Simulation summary

## Sr4TiN4 (P-1)
HSE06 results
theoretical E$_{gap}$: 1.96 eV

## Sr3Bi2Se6 (Cmcm)
r²SCAN results
theoretical E$_{gap}$: 1.84 eV

## ilmenite-type ZnTiO3 (R-3)
r²SCAN results
theoretical E$_{gap}$: 3.49 eV
experiment: band gap 3.1 eV

## La$_{2}$MoO$_{6}$ (#121)
HSE06 results
theoretical E$_{gap}$: 5.18 eV
experiment: band gap 3.65 eV (powder, absorption edge from reflection spectrum)

## SrZnZr$_{7}$O$_{16}$ (#1)
r2SCAN0 results
theoretical E$_{gap}$: 6.05 eV

## Y3GaTe2 (I4/mmm)
HSE06 results
theoretical E$_{gap}$: 0.00 eV

## Ni$_{8}$TiSn$_{7}$(BO$_{3}$)$_{16}$ (#148)
r2SCAN+U results
theoretical E$_{gap}$: 3.20 eV

## kesterite Cu2ZnGeS4 (I-4)
HSE06 results
theoretical E$_{gap}$: 1.95 eV
experiment: band gap 1.85 eV (kesterite, direct)

## SrCuScTe$_{3}$ (#63)
HSE06 results
theoretical E$_{gap}$: 0.96 eV

## Th$_{2}$CN (#166)
r²SCAN results
theoretical E$_{gap}$: 0.00 eV

## Cd$_{2}$ZnS$_{3}$ (#44)
HSE06 results
theoretical E$_{gap}$: 2.37 eV

## scheelite-type SrMoO$_{4}$ (#88)
an optimally tuned hybrid with spin-orbit coupling results
theoretical E$_{gap}$: 6.12 eV